Calculated properties

Task: estimate the PBE+D3(BJ) result for an isolated sheet of BiSbSeTe2 (two layers, parallel, Te over Te).
Answer: interlayer binding energy of the bilayer 0.242 J/m^2

Q: What does DFT (LDA) give for an isolated sheet of Se2SnZn (two layers, parallel, Se over a hollow)?
A: The interlayer binding energy of the bilayer is 0.259 J/m^2.

Q: What does DFT-PBE give for ZrSSe (space group I212121)?
A: The CBM effective mass is 0.97 m_e.

Q: What does DFT-PBE give for CoFeNi (space group #107)?
A: The N(E) within ~0.4 eV of EF is 1.026 states/eV per atom, the spin polarization near EF is -58.15 % and the max. atomic spin moment ms is 2.600 Bohr magnetons.

Task: estimate the PET-OMAD-S (machine-learned potential) result for HfZrV2Re2 (space group Pmma) (2 + 2 superlattice).
Answer: Voigt–Reuss–Hill shear modulus 45.11 GPa, E_Hill 125.0 GPa, Poisson's ratio νH in the Hill approximation 0.385, polycrystalline longitudinal sound velocity 4.391 km/s, isotropic aggregate VS 1.897 km/s and Debye temperature ΘD from the average sound velocity 251.0 K

Q: What does DFT (r2SCAN) give for ordered Cs0.5Rb0.5Br (space group #123) (2 + 2 superlattice)?
A: The ρ is 4.154 g/cm^3, the mean nearest-neighbor separation is 3.647 Å, the lattice constant a is 4.223 Å, the lattice constant c is 16.95 Å, the mean bond length at the Cs site for 8-fold coordination is 3.709 Å and the mean bond length at the Rb site for 8-fold coordination is 3.616 Å.

Task: estimate the DFT (LDA) result for a sheet of NiClBr.
Answer: net magnetic moment μ 0.67 μ_B/atom

Q: What does DFT-PBEsol give for MgCdZn2O4 (space group Pm) (1 + 1 superlattice)?
A: The V/N is 12.9 Å³ per atom.

Q: What does MS2 give for a sheet of CdCl2 (two layers, parallel, Cl over Cl)?
A: The electron affinity is 3.94 eV.

Q: What does DFT-PBE give for BCHfTi (space group #7) (2 + 2 superlattice)?
A: The V/N is 11.3 Å³ per atom.

Task: estimate the DFT-PBE result for HfN2Ta (space group #187).
Answer: lattice constant a 3.043 Å, lattice constant c 5.573 Å, ρ 14.40 g/cm^3, mean nearest-neighbor separation 2.228 Å and mean bond length at the Hf site for 6-fold coordination 2.271 Å

Task: estimate the DFT-PBEsol result for VMoN2 (space group P-3m1).
Answer: N(E) within ~0.4 eV of EF 0.471 states/eV per atom

Experiment gives InSb (F-43m) a volume of 33.85 Å³/atom (diffraction).
Q: What does SevenNet-0 (machine-learned potential) give for wurtzite InSb?
A: The V/N is 36.6 Å³ per atom.

Q: What does PBE+D3(BJ) give for a sheet of ScGaS3?
A: The formation enthalpy is -1.33 eV/atom.

Q: What does SevenNet-l3i5 (machine-learned potential) give for W4GeSi7 (space group Imm2)?
A: The V/N is 13.9 Å³ per atom.

When AlSb (F-43m) is measured, the hole mass is 0.4 m_e.
Task: estimate the PBE+D3(BJ) result for AlSb.
Answer: hole effective mass (harmonic mean over directions) 0.180 m_e

Q: What does PET-OMat-S+D3(BJ) (machine-learned potential) give for CdHgSe2Te2Zn2 (space group #25) (1 + 1 superlattice)?
A: The incompressibility is 48 GPa.

Q: What does DFT-PBEsol give for Mg3S4Se2Zn3 (space group #146) (1 + 1 superlattice)?
A: The V/N is 22.0 Å³ per atom.

In experiments on Ba2O6TiZr (alloy, Pm-3m), the band gap is 3.3 eV (diffuse reflectance).
Task: estimate the hybrid DFT (HSE06) result for Ba2O6TiZr (space group #123) (2 + 2 superlattice).
Answer: calculated E_gap 3.15 eV

Q: What does HSE06@PBE give for an isolated sheet of O2Pt (two layers, turned 180°, O over O)?
A: The ionization potential (IP) is 8.09 eV.

Q: What does optB86b-vdW give for Al2As2Sc2TaV (space group #6) (2 + 2 superlattice) (remark: doubtful: it includes the strain energy of another functional's geometry)?
A: The formation enthalpy is -0.43 eV/atom.

Experimentally, SeZn (F-43m) has a formation enthalpy of -38 kcal/mol (298 K).
Q: What does PET-OMat-S (machine-learned potential) give for wurtzite SeZn?
A: The formation enthalpy is -0.71 eV/atom.

Task: estimate the HSEsol result for an isolated sheet of PbSb2Te4 (two layers, turned 180°, Te over Sb) (remark: doubtful: the run may have ended in a false, metastable or unconverged electronic or spin state).
Answer: ionization potential (IP) 5.04 eV

Q: What does DFT-PBE give for CdMg2S2Se2Zn (space group #8) (4 + 4 superlattice) (remark: doubtful: it includes the strain energy of another functional's geometry)?
A: The formation enthalpy is -0.87 eV/atom.